DFT results

MACE-MPA-0+D3(BJ) (machine-learned potential) gives Sc3GaAl4N8 [Cm] a V/N of 11.9 Å^3/atom.
r²SCAN+D4 gives CH7N7O4 [No. 7] (under biaxial strain of -2% in the (001) plane) a V/N of 8.8 Å^3/atom. In the lab, unstrained CH7N7O4 (Pc) shows a volume of 9.59 Å³/atom (293 K, diffraction).
DFT (PBEsol) predicts that MgErCu2 [No. 225] (remark: not the ground state) has a V/N of 17.7 Å^3/atom.
hybrid DFT (HSE06) predicts that Cs4F3Br [No. 47] has a V/N of 34.0 Å^3/atom.